hybrid DFT (HSE06) gives a neutral S vacancy in spinel cadmium aluminum sulfide (periodic cell with 28 atoms) a theoretical widest gap near the Fermi level of 2.016 eV and a theoretical gap between filled and empty levels of 2.016 eV. Experimentally, undoped CdAl2S4 (I-4) has a band gap of 3.94 eV (single crystal, 85 K, transmittance and reflectance).

MACE-MPA-0 (machine-learned potential) gives a (001) slab of low cristobalite (silicon(IV) oxide) (film thickness 8.8 Å) a surface energy of 1.90 J/m². As measured, SiO2 (amorphous) has a mean surface energy of 0.27 J/m² (surface enthalpy).

DFT (PBE) gives Ga₄In [P4/nbm] a density of states within about 0.2 eV of the Fermi level of 0.390 states/eV per atom.

DFT (PBEsol) predicts that a Se-on-Sb substitution in indium monoantimonide (1/16 substitution) (remark: doubtful) has a substitution energy of -0.21 eV.

hybrid DFT (HSE06) gives the zirconium titanate(100) surface [I4̄m2] (film thickness 7.7 Å) an ionization potential of 7.74 eV.

DFT (r2SCAN) gives S substituting for C in TiMo3C2N2 [P-3m1] (1 in 8) a density of states within about 0.4 eV of the Fermi level of 0.343 states/eV per atom.

DFT (r2SCAN) gives CSi₇ [P4̄m2] a density of states within about 0.4 eV of the Fermi level of 0.045 states/eV per atom.

DFT (LDA) gives a sheet of MoSTe [R3m] (2 layers) a cleavage energy of 0.39 J/m².

DFT (LDA) gives Br substituting for Cl (next to 1 Sc) in NaScCl4 [Pbcn] (1 in 16) a theoretical widest gap near the Fermi level of 3.384 eV and a theoretical gap between filled and empty levels of 3.384 eV.

DFT (PBEsol) gives a Sb-on-Si substitution in Mg₂GeSiN₄ [P2₁] (1/4 substitution) a substitution energy of 5.96 eV.

DFT (LDA) predicts that the magnesium metasilicate(100) surface [C2/m] (film thickness 5.2 Å) has an ionization potential of 6.61 eV.

PBE+D3(BJ) gives a 2D sheet of niobium(IV) selenide [P6₃/mmc] (4L) a work function of 5.59 eV. Measurements on NbSe2 (P63/mmc) find a work function of 5.9 eV.